Simulation summary

Q: What does PET-OMAD-S (machine-learned potential) give for rocksalt PbSe (+2.4% biaxial strain in the (110) plane) (remark: without LO-TO splitting)?
A: The maximum zone-center phonon frequency (no LO-TO splitting) is 54 1/cm.
When unstrained PbSe (NaCl type, Fm-3m) is measured, the zone-centre TO phonon is 44 cm⁻¹ (77 K).

Q: What does PBEsol give for half-Heusler AsLiZn (at 3 GPa) (remark: without LO-TO splitting)?
A: The maximum zone-center phonon frequency (no LO-TO splitting) is 354 1/cm.

Q: What does r²SCAN give for Au4Sc (I4/m) (remark: without LO-TO splitting)?
A: The maximum zone-center phonon frequency (no LO-TO splitting) is 212 1/cm.

Task: estimate the HSE06+D3(BJ) result for 2H-NbS2 (P6_3/mmc) (+2.25% shear strain between [1-100] and [0001]) (remark: without LO-TO splitting).
Answer: maximum zone-center phonon frequency (no LO-TO splitting) 441 1/cm
Experimentally, unstrained NbS2 (3-layer polytype, R3m) has a highest zone-centre phonon of 450 cm⁻¹ (Raman spectroscopy).

Q: What does PBEsol give for MgZnSe2 (P3m1) (at 1.5 GPa) (remark: without LO-TO splitting)?
A: The maximum zone-center phonon frequency (no LO-TO splitting) is 303 1/cm.

Task: estimate the HSE06 result for IrNiPtTi (Pmmm) (remark: without LO-TO splitting).
Answer: maximum zone-center phonon frequency (no LO-TO splitting) 242 1/cm

Task: estimate the HSE06 result for Y3Co2Zn (P4/mmm) (remark: without LO-TO splitting).
Answer: maximum zone-center phonon frequency (no LO-TO splitting) 173 1/cm

Task: estimate the Stillinger-Weber (force field) result for Cd4SSe2Te (Pm) (remark: without LO-TO splitting).
Answer: maximum zone-center phonon frequency (no LO-TO splitting) 343 1/cm

Q: What does PBEsol give for stannite-type CuMn2InSe4 (I-42m) (-1.5% biaxial strain in the (001) plane) (remark: without LO-TO splitting)?
A: The maximum zone-center phonon frequency (no LO-TO splitting) is 240 1/cm.

Q: What does PET-OMAD-S (machine-learned potential) give for Br2Cl2Cs2Pt (Pmm2) (-2% biaxial strain in the (001) plane) (remark: without LO-TO splitting)?
A: The maximum zone-center phonon frequency (no LO-TO splitting) is 314 1/cm.

Task: estimate the PBEsol result for Cu3Ta (Fm-3m) (remark: without LO-TO splitting).
Answer: maximum zone-center phonon frequency (no LO-TO splitting) 223 1/cm

Q: What does r²SCAN give for As2BIn2N (Cm) (remark: without LO-TO splitting)?
A: The maximum zone-center phonon frequency (no LO-TO splitting) is 956 1/cm.

Q: What does PET-OMat-S+D3(BJ) (machine-learned potential) give for HgMg2Te8Zn5 (P3m1) (remark: without LO-TO splitting)?
A: The maximum zone-center phonon frequency (no LO-TO splitting) is 290 1/cm.

Q: What does PBEsol give for scheelite-type ScVO4 (I41/a) (+1.5% biaxial strain in the (001) plane, other dimensions held) (remark: without LO-TO splitting)?
A: The maximum zone-center phonon frequency (no LO-TO splitting) is 802 1/cm.
As measured, unstrained ScVO4 (I41/a) has a highest zone-centre phonon of 826.1 cm⁻¹ (powder, Raman).

Task: estimate the HSE06 result for AlSb (P4_2/mnm) (on the lattice of GaSb) (remark: without LO-TO splitting).
Answer: maximum zone-center phonon frequency (no LO-TO splitting) 340 1/cm
Experimentally, unstrained AlSb (F-43m) has a highest zone-centre phonon of 319 cm⁻¹ (infrared reststrahlen reflectivity).

Q: What does CAM-B3LYP give for O2Sn (Pbca) (+1.5% biaxial strain in the (001) plane, other dimensions held) (remark: doubtful: this method may have relaxed the cell to another structure than the given one; without LO-TO splitting)?
A: The maximum zone-center phonon frequency (no LO-TO splitting) is 728 1/cm.
Experiment gives unstrained O2Sn (rutile, P42/mnm) a highest zone-centre phonon of 782 cm⁻¹ (single crystal, B2g, Raman active).

Task: estimate the EAM (force field) result for Mo4TaW (Cmmm) (remark: without LO-TO splitting).
Answer: maximum zone-center phonon frequency (no LO-TO splitting) 270 1/cm

Q: What does PBEsol give for half-Heusler AsIrTi (remark: without LO-TO splitting)?
A: The maximum zone-center phonon frequency (no LO-TO splitting) is 256 1/cm.

Q: What does optB88-vdW give for STeW (P-3m1) (remark: without LO-TO splitting)?
A: The maximum zone-center phonon frequency (no LO-TO splitting) is 344 1/cm.

Task: estimate the r²SCAN result for Mn (R-3m) (at 10 GPa) (remark: without LO-TO splitting).
Answer: maximum zone-center phonon frequency (no LO-TO splitting) 308 1/cm

Task: estimate the PET-OMat-S+D3(BJ) (machine-learned potential) result for O2S (Pmc2_1) (remark: without LO-TO splitting).
Answer: maximum zone-center phonon frequency (no LO-TO splitting) 1186 1/cm
In the lab, O2S (Aea2) shows a highest zone-centre phonon of 1322 cm⁻¹ (infrared absorption).

Q: What does HSE06 give for AgGaHg2S4 (I-42m) (+2% biaxial strain in the (001) plane, other dimensions held) (remark: without LO-TO splitting)?
A: The maximum zone-center phonon frequency (no LO-TO splitting) is 320 1/cm.

Q: What does HSE06 give for AgGaSeTe (Cc) (remark: without LO-TO splitting)?
A: The maximum zone-center phonon frequency (no LO-TO splitting) is 232 1/cm.

Q: What does MACE-MPA-0 (machine-learned potential) give for ErGeS (P4/nmm) (remark: without LO-TO splitting)?
A: The maximum zone-center phonon frequency (no LO-TO splitting) is 245 1/cm.